{"compound": "wurtzite beryllium sulphide", "method": "GW (G₀W₀@PBEsol)", "theoretical smallest valence-to-conduction band gap at the same k-point [eV]": 6.598}
{"compound": "WTaC", "space_group": "R3m", "method": "PBE", "density of states within about 0.2 eV of the Fermi energy [states/eV per atom]": 0.518, "⟨v_F⟩ [10⁵ m/s]": 5.013}
{"compound": "rutile germanium oxide", "system": "biaxial ε_∥ = +0.5%, (001) plane", "method": "PET-OMAD-S (machine-learned potential)", "E_strain [meV per atom]": 0.519, "direction-averaged in-plane stress σ_ip (positive for tension) [GPa]": 1.745}
{"compound": "hexagonal nickel antimonide", "observed": "volume 17.22 Å³/atom (diffraction)", "method": "r2SCAN", "volume [A^3/atom]": 17.1}
{"compound": "Pt2Si", "space_group": "I4/mmm", "system": "+1% biaxial strain in the (001) plane, other dimensions held", "method": "LDA", "theoretical E_gap [eV]": 0.00}
{"compound": "tetragonal BaO2", "space_group": "I4/mmm", "system": "at 2.5 GPa", "observed": "BaO2 (CaC2 type, I4/mmm) at ambient pressure: c = 6.841 Å", "method": "PBEsol", "remark": "doubtful", "unit cell dimension c [Å]": 6.680}
{"compound": "ordered Mg0.25Zn0.75O", "space_group": "P-43m", "observed": "Mg0.25Zn0.75O (alloy, P63mc): band gap 3.83 eV (film, optical absorption)", "method": "HSE06@PBE", "theoretical E_gap [eV]": 3.10}
{"compound": "rock-salt titanium mononitride", "space_group": "Fm-3m", "system": "biaxial ε_∥ = -0.5%, (110) plane", "method": "PBEsol", "λ_ep": 0.662, "mean free path l_e of conduction electrons at 300 K [nm]": 4.472}
{"compound": "HfNbC2", "space_group": "R-3m", "system": "on the lattice of HfZrC2", "method": "PBEsol", "lowest q = 0 optical phonon frequency ν_opt (minus sign if imaginary) [cm^-1]": 124.5, "basal-plane resistivity due to electron-phonon scattering at 300 K [μΩ cm]": 30.34, "phonon-limited electrical resistivity ρ_c at 300 K [μΩ cm]": 25.99, "λ_ep": 0.702, "mean free path l_e of conduction electrons at 300 K [nm]": 3.976}
{"compound": "9R Li", "space_group": "R-3m", "system": "+1.12% shear strain between [11-20] and [0001]", "observed": "unstrained Li (Im-3m): plasma energy 6.4 eV (by fitting optical data)", "method": "LDA", "density of states within about 0.2 eV of the Fermi energy [states/eV per atom]": 0.488, "⟨v_F⟩ [10⁵ m/s]": 7.611, "ħω_p (directional average) [eV]": 6.636, "ρ × λ (directional average) [10⁻¹⁶ Ω m²]": 9.189, "E_strain [meV per atom]": 0.056, "shear stress [GPa]": 0.076}
{"compound": "fluorite calcium fluoride", "observed": "highest zone-centre phonon 323 cm⁻¹ (fluorite, single crystal, 300 K, Raman spectroscopy)", "method": "PBEsol", "remark": "without LO-TO splitting", "highest optical phonon frequency at Γ [cm^-1]": 320}
{"compound": "CsCl-type MgAu", "system": "-2.4% [001] uniaxial strain", "method": "PBEsol", "resistivity ρ at 300 K [μΩ cm]": 5.7}
{"compound": "TiNbMoAl", "space_group": "F-43m", "system": "using the TiNbMoRu cell parameters", "method": "r2SCAN", "B_0 [GPa]": 208}
{"compound": "α-magnesium metal", "method": "PBEsol", "product of resistivity and electron mean free path in the ab plane [10⁻¹⁶ Ω m²]": 9.639, "(ρλ)_c [10⁻¹⁶ Ω m²]": 8.887}
{"compound": "B2 cobalt aluminide", "space_group": "Pm-3m", "method": "PBE", "remark": "doubtful", "⟨v_F⟩ [10⁵ m/s]": 3.122}
{"compound": "CdCuP", "space_group": "P63/mmc", "method": "PBEsol", "theoretical density [g cm⁻³]": 6.937, "⟨d_NN⟩ [Å]": 2.480, "lattice constant a [Å]": 3.904, "unit cell dimension c [Å]": 7.507, "average nearest-neighbor distance at the 12-coordinate Cd site [Å]": 2.933}